DFT results

Crystal & Space group & Case & Theory & Remark & Result & observed \\
\hline
kawazulite (Bi$_{2}$Te$_{2}$Se) & - & +3.6% shear, axes [11$\bar{2}$0] and [1$\bar{1}$00] & r2SCAN+D4 & - & strain energy 3.682 meV/atom; τ$_{shear}$ 0.984 GPa & - \\
stannite-type Cu$_{2}$HgGeS$_{4}$ & - & under biaxial strain of +1% in the (110) plane, other dimensions fixed & r2SCAN+SOC & - & strain energy 2.147 meV/atom; direction-averaged in-plane stress σ$_{ip}$ (positive for tension) 1.698 GPa & - \\
LiZnN & F-43m & +1% uniaxial strain along [111] & HSE06@PBE & - & computed E$_{g}$ 1.9 eV & unstrained LiZnN (F-43m): band gap 1.91 eV (at an unstated temperature) \\
SrCaAl$_{2}$Si$_{2}$O$_{8}$F$_{2}$ & C2, No. 5 & under biaxial strain of -2.25% in the (010) plane & evGW0@r2SCAN & - & computed E$_{g}$ (direct) 8.618 eV & - \\
HgZnSeTe & P3m1, No. 156 & - & HSE06 & - & enthalpy of formation -0.5 eV per atom & - \\
VCoSi & F$\bar{4}$3m, No. 216 & under biaxial strain of +2.4% in the (001) plane, other dimensions fixed & LDA & - & min. optical phonon freq. at Γ (imag. as negative) 281.4 cm^-1 & - \\
CaRh$_{2}$GaSi & I4mm, No. 107 & P = 10 GPa & PBEsol+DMFT & - & largest persistent d-electron local moment in the paramagnet 0.013 μ_B; largest instantaneous d-shell magnetic moment 1.124 μ_B; mass enhancement factor 1.036 & - \\
Mg$_{3}$Hf$_{2}$TiIr$_{3}$Al$_{3}$ & Imm2, No. 44 & under biaxial strain of +1.5% in the (001) plane, other dimensions fixed & MACE-MPA-0 (machine-learned potential) & - & strain energy 7.393 meV/atom; direction-averaged in-plane stress σ$_{ip}$ (positive for tension) 4.714 GPa & - \\
InAl$_{4}$P$_{3}$As$_{2}$ & Imm2, No. 44 & under biaxial strain of -3.6% in the (001) plane & HSE06 & - & average volume per atom 22 Å^3/atom & - \\
Li$_{3}$Ag$_{2}$AuAt$_{6}$ & P31m, No. 157 & - & HSE06 & - & computed E$_{g}$ (direct) 1.785 eV & - \\
ZnGa$_{2}$GeO$_{6}$ & P$\bar{3}$m1, No. 164 & - & HSE06+D3(BJ) & doubtful: it includes the strain energy of another functional's geometry & enthalpy of formation -1.7 eV per atom & - \\
RbMg$_{4}$SbBi$_{2}$ & P4/mmm, No. 123 & - & PBEsol & - & compression modulus 23 GPa & - \\
Ge$_{5}$S$_{4}$Se & C2/m, No. 12 & - & PBEsol & - & enthalpy of formation -0.3 eV per atom & - \\
Zn2PN3 & Cmc21 & - & r2SCAN+D3(BJ) & - & average electronic part of the relative permittivity 5.022; zero-frequency electronic refractive index (directional average) 2.241 & - \\
HfGa2Al & I4/mmm & - & r2SCAN & - & enthalpy of formation -0.4 eV per atom & - \\
HfFeIrAl & F$\bar{4}$3m, No. 216 & - & HSE06 & - & computed E$_{g}$ (direct) 1.533 eV; Hill-averaged shear modulus G$_{H}$ 141.0 GPa; Hill-averaged Young's modulus 347.1 GPa; elastic stiffness c11 380.6 GPa; elastic stiffness c12 132.2 GPa; elastic stiffness c44 153.5 GPa & - \\